First-principles data

[DFT (r2SCAN)] Lu3YN4 (R-3m): net spin moment = 0.00 μ_B/atom
[DFT (r2SCAN)] RbCuHfTe3 (Cmcm): theoretical band gap = 0.00 eV
[DFT (r2SCAN)] EuMnB4 (Cmmm): shear elastic modulus = 166 GPa, elastic modulus (E) = 370 GPa
[DFT (r2SCAN)] Mn4FeSb4 (P6_3/mmc): average volume per atom = 19.5 Å³/atom
[a study of an altermagnet's splitting in HSE06 (with r²SCAN+U's k-mesh correction)] AgNi2F6 (P2_1/c): average altermagnetic spin splitting (HSE06) = 0.030 eV
[r²SCAN+U] LiV4O8 (Pm): theoretical band gap = 0.47 eV
[r²SCAN+U] CaLa2VO6 (P21/c): theoretical density = 5.78 g/cm3, E_compound − E_competing phases = 29 meV/atom
[r²SCAN+U+rVV10] HfMoI2Br5 (P2/c): theoretical density = 4.55 g/cm3, E_compound − E_competing phases = 35 meV/atom
[r²SCAN+U] Cs3CoO3(O2) (C2/m): theoretical density = 4.42 g/cm3, E_compound − E_competing phases = 34 meV/atom
[r²SCAN+rVV10] CsInTe2 (C2/c): net spin moment = 0.00 μ_B/atom
[DFT (r2SCAN)] Cs2Cu3ZrF12 (P21/m): average volume per atom = 15.8 Å³/atom [lab value: volume = 16.13 Å³/atom (125 K, diffraction)]
[DFT (r2SCAN)] TiFe4As2 (P4_2/mnm): net spin moment = 1.35 μ_B/atom